Calculated properties

crystal & symmetry & method & mean atomic volume [Å^3/atom] & lab value \\
\hline
NaMnIO₆ & P312 & r²SCAN+U & 12.4 & - \\
Ti₂In₂N & R-3m & r2SCAN & 16.5 & - \\
Sr2CrO5 & C2/m & r²SCAN+U & 16.1 & - \\
Hg3CdS4 & P-43m & r²SCAN+rVV10 & 25.5 & - \\
MgGeN₂ & I-42d & r2SCAN & 11.7 & - \\
CrB-type VB & Cmcm & r2SCAN & 9.0 & volume 9.16 Å³/atom (295 K, diffraction) \\
Ag₄As₂O₅ & Pnna & r2SCAN & 15.7 & - \\
MgAlON & Pca2₁ & r2SCAN & 11.1 & - \\
beta-Na₂S₂ & - & r²SCAN+rVV10 & 21.4 & Na2S2 (R-3m): volume 26.23 Å³/atom (diffraction) \\
Sc₃Bi₂Te & C2/m & r²SCAN+rVV10 & 26.3 & - \\
CaIn & I4/mmm & r2SCAN & 28.2 & - \\
Hf₆RuGa₂ & P-62m & r2SCAN & 19.6 & - \\
K2MgGeSe4 & I-42m & r²SCAN+rVV10 & 26.4 & - \\
RbCuO₂ & Cmcm & r2SCAN & 19.4 & volume 19.50 Å³/atom (diffraction) \\
Th₂MnC₄ & Ibam & r2SCAN & 14.5 & - \\
Y₃Sc₂Sb₃ & P6₃/mcm & r2SCAN & 25.6 & - \\
Al₃Se & R-3m & r2SCAN & 19.2 & - \\
Co3GaSn2 & P6/mmm & r2SCAN & 16.3 & - \\
Sr2Ga2O5 & Ima2 & r2SCAN & 13.2 & - \\
laihunite (Fe₃Si₂O₈) & - & HSE06 & 11.0 & - \\
Sn3Se4 & Cmmm & r²SCAN+rVV10 & 27.5 & - \\
Sr₂BiRuO₆ & C2/m & r2SCAN & 14.3 & - \\
Sr10O(PO4)6 & P3 & r2SCAN & 14.6 & - \\
SrVO₃ & P4/mbm & r²SCAN+U & 11.5 & SrVO3 (Pm-3m): volume 11.32 Å³/atom (diffraction) \\
SmFe2H6 & R3m & r2SCAN & 7.7 & - \\
CoIn₄ & Im-3m & r2SCAN & 22.9 & - \\
Li₂RuO₃ & C2/m & HSE06 & 9.0 & - \\
Ba₂Ca₂Sb₂O & I4/mmm & r²SCAN+rVV10 & 30.0 & - \\
Tl₂HfS₃ & P2₁/m & r2SCAN & 25.9 & - \\
Ba₂GeSe & Cmcm & r²SCAN+rVV10 & 34.9 & - \\
PaCl₅ & C2/c & optB86b-vdW & 29.8 & volume 30.38 Å³/atom (diffraction) \\
LaPdPt₃B & P6/mmm & r2SCAN & 16.7 & - \\